Simulation summary

orthorhombic tridymite (SiO2) [C222_1, orthorhombic], at 3 GPa; LDA; calculated direct band gap: 6.061 eV; vs experiment: SiO2 (P42/mnm) at ambient pressure: optical gap = 8.75 eV (single crystal, 290 K, optical absorption threshold)
Rb2SrCd2S4 [C2/m, monoclinic]; PBEsol; softest optical mode frequency at q = 0 (negative if unstable): 46.02 cm^-1; relative permittivity εr (electronic contribution, averaged over directions): 4.581; directionally averaged long-wavelength refractive index: 2.140
PH2F3 [Cmcm, orthorhombic], at 0.5 GPa; RS-DDH; calculated energy band gap: 11.63 eV
MgIr2Ga [P4/mmm, tetragonal], +1.5% biaxial strain in the (100) plane; r2SCAN (remark: without LO-TO splitting); highest Γ-point phonon frequency: 357 cm^-1
HgSe [P3_221, trigonal], -2.25% uniaxial strain along [1-100], other dimensions held; MGGAC; calculated energy band gap: 1.87 eV; vs experiment: unstrained HgSe (F-43m): band gap = 0.0 eV (zero-gap material)
HfTiNb2Ge2 [I4mm]; r2SCAN (remark: without LO-TO splitting); highest Γ-point phonon frequency: 300 cm^-1
BaTi2Ir2 [I4/mmm]; PET-OMat-S (machine-learned potential); formation energy: -0.54 eV atom⁻¹
Pb4SnS4Se [R-3m], +2% biaxial strain in the (0001) plane, other dimensions held; PET-MAD-S 1.6 (machine-learned potential); energy difference ΔE with respect to the unstrained lattice: 7.717 meV per atom; average of the two in-plane principal stresses (tension taken as positive): 2.206 GPa
LaY2Cd [Pmm2]; PBEsol; electronic density of states near the Fermi level (within about 0.2 eV): 1.217 states/eV per atom; average vF: 2.348 10⁵ m/s; G_Hill: 22.93 GPa; E_Hill: 58.40 GPa; direction-averaged Drude plasma frequency: 2.788 eV; bulk resistivity × MFP, directional mean: 18.95 10⁻¹⁶ Ω m²
CaBi2S4 [Cmcm, orthorhombic]; r2SCAN; harmonic mean of the directional hole effective masses: 0.632 m_0
TiP-type ZrAs, +3.6% shear strain between [11-20] and [0001]; PBEsol; total EPC strength λ: 0.214; electron mean free path at room temperature: 9.289 nm
MnSn4 [Im-3m, cubic]; HSE06; formation energy: 0.11 eV atom⁻¹